First-principles data

We ran PET-MAD-S 1.6 (machine-learned potential) on Hf2ZrRuN4 (hafnium zirconium ruthenium nitride) (Pmmm, #47) (under biaxial strain of -0.8% in the (001) plane) and found that its average volume per atom is 11.2 Å³ per atom. Experimentally, ZrTiSe4 (P2/m) has a volume of 23.13 Å³/atom (diffraction). When ZrTiSe4 (P2/m) is calculated with PBE+D3(BJ), the average volume per atom is 22.3 Å³ per atom. We ran DFT (LDA) on Ca2TiMnO6 (calcium titanium manganese oxide) (P4/mmm, #123) (remark: not the ground state) and found that its average volume per atom is 10.5 Å³ per atom. As measured, unstrained BaTiO3 (Pm-3m) has a volume of 12.86 Å³/atom (diffraction). We ran PET-MAD-S 1.6 (machine-learned potential) on cubic BaTiO3 (under biaxial strain of +0.75% in the (001) plane) and found that its average volume per atom is 12.9 Å³ per atom. We ran revTPSS on ordered TiSi0.5Ge0.5 (C2/m, #12) and found that its average volume per atom is 14.8 Å³ per atom. Measurements on unstrained Se (P3121) find a volume of 26.10 Å³/atom (diffraction). We ran PET-OMat-S+D3(BJ) (machine-learned potential) on gray selenium (Se) (under biaxial strain of +0.8% in the (10-10) plane) and found that its average volume per atom is 25.4 Å³ per atom. Experiment gives unstrained VB2 (P6/mmm) a volume of 7.82 Å³/atom (diffraction). We ran PET-OMat-S (machine-learned potential) on AlB2-type VB2 (P6/mmm) (+0.8% uniaxial strain along [1-100]) and found that its average volume per atom is 7.9 Å³ per atom. We ran PET-OMat-S (machine-learned potential) on Hf3Ti3N4 (R32) and found that its average volume per atom is 12.7 Å³ per atom. When ordered In0.125Ga0.625Al0.25Se (P3m1, #156) (under biaxial strain of +3% in the (0001) plane) is calculated with SevenNet-l3i5+D3(BJ) (machine-learned potential), the average volume per atom is 26.3 Å³ per atom. When Al1 As8 B7 (Imm2, #44) is calculated with DFT (LDA), the average volume per atom is 18.4 Å³ per atom. When ordered BaZr0.5Ti0.5O3 (Fm-3m, #225) (under biaxial strain of +1% in the (001) plane) is calculated with DFT-PBEsol, the average volume per atom is 13.7 Å³ per atom. Measurements on AlSb (F-43m) find a volume of 28.86 Å³/atom (diffraction). When AlSb (aluminum antimonide) (F-43m, #216) is calculated with DFT-PBE, the average volume per atom is 30.3 Å³ per atom.